Computed values

According to GGA-PBEsol, orthorhombic AgAsIP in Pmm2, no. 25 has a ΔH_f of 0.2 eV/atom.
At the DFT-LDA level, Li4Zn4As3P in P-43m shows an orientationally averaged effective hole mass (harmonic average) of 0.153 mₑ, a G_VRH of 50.71 GPa, an aggregate Young's modulus Y (VRH) of 124.2 GPa, an ω_max(Γ) of the simulation cell of 399.1 cm⁻¹, an enthalpy of mixing ΔH_mix from the F-43m end members LiZnAs and LiZnP of 2.902 meV per atom and a Poisson's ratio (Hill) of 0.224.
According to GGA-PBE, hexagonal GeSi(11-20) surface in P-6m2, no. 187 (5.9 Å thick hydrogen-passivated film) has a VBM depth below vacuum of 5.1 eV.
According to r²SCAN, hexagonal CaCuP(11-20) surface in P63/mmc, no. 194 (8.0-Å-thick slab) has a calculated lowest direct bandgap of 0.991 eV.
At the PBE+U level, a neutral Ti vacancy (site 1 of 2) in Sr5ZrTi4O15 in R-3m (25-atom cell) shows a net μ_spin per cell of 4 Bohr magnetons and a maximum local spin moment of 0.589 Bohr magnetons.
According to PET-MAD-S 1.6 (machine-learned potential), trigonal Al3As4Ga3P2 in P3m1, no. 156 has a G_VRH of 42.98 GPa, an aggregate Young's modulus Y (VRH) of 107.3 GPa, a C11 of 134.0 GPa, a C12 of 47.54 GPa, a C13 of 29.68 GPa and a C33 of 156.5 GPa.
According to GGA-PBEsol, tetragonal Co2Si2Zr(100) surface in I4/mmm, no. 139 (7.4-Å-thick slab) has an avg. NN distance r_NN of 2.322 Å, a vertical distance between the film's topmost and bottommost nuclei of 5.846 Å and a shortest interatomic distance d_min of 2.188 Å.
According to LDA (VWN), the (110) surface of β-Sn in I41/amd (10.5 Å film) (remark: doubtful) has an electronic density of states near the Fermi level (within about 0.2 eV) of 0.644 states/eV per atom.
At the PET-OMat-S (machine-learned potential) level, rhombohedral PbSeSnTe(11-20) surface in R3m, no. 160 (8.8-Å-thick slab) shows a surface formation energy of 0.2 J m-2.
At the DFT-LDA level, an atomically thin sheet of monoclinic PS3Zn in C2/m, no. 12 (3-layer stack) shows an electron affinity χ of 4.3 eV.
According to DFT-LDA, tetragonal Ta2Si (ditantalum silicide) in I4/mcm, no. 140 has a cell length a of 6.104 Å and a length of lattice vector c of 5.024 Å. Experimentally, it has a = 6.145, c = 5.029 Å (tetragonal).
At the LAK level, Ga substituting for Si (Ga_Si) (next to 6 Co, 1 Pd and 6 Si) in rhombohedral Co3PdSi4 in R3, no. 146 (25% Ga substitution) (remark: doubtful: the average over energy may be far from the value at the Fermi level itself, and can even change the other way) shows an electronic density of states near the Fermi level (within about 0.4 eV) of 0.350 states/eV per atom.
At the PBE0@PBE level, t-lanthanum niobate(001) surface (5.7-Å-thick slab) shows a calculated lowest direct bandgap of 6.977 eV. When LaNbO4 (C2/c) is measured, the optical gap is 4.35 eV (from a fit that allows for excitons, at an unstated temperature, by diffuse reflectance, on a powder).
At the SevenNet-0 (machine-learned potential) level, Lu3ScGa2Al2O12 in R3 shows a cell volume per atom of 11 Å3/atom.
According to PET-OMat-S (machine-learned potential), trigonal C2SiTi in P3m1, no. 156 has a B_0 of 174 GPa.
According to GGA-PBEsol, the (0001) surface of Li2AgP in P63/mmc (7.7 Å film) has an electronic density of states near the Fermi level (within about 0.2 eV) of 0.082 states/eV per atom.